CeCuSb2 (P4/nmm): calculated and measured properties

Lattice constant a: calculated: DFT-PBEsol 4.331 Å | measured: 4.337 Å (tetragonal ZrCuSi2-type, single crystal)
Lattice constant c: calculated: DFT-PBEsol 9.617 Å | measured: 10.233 Å (tetragonal ZrCuSi2-type, single crystal)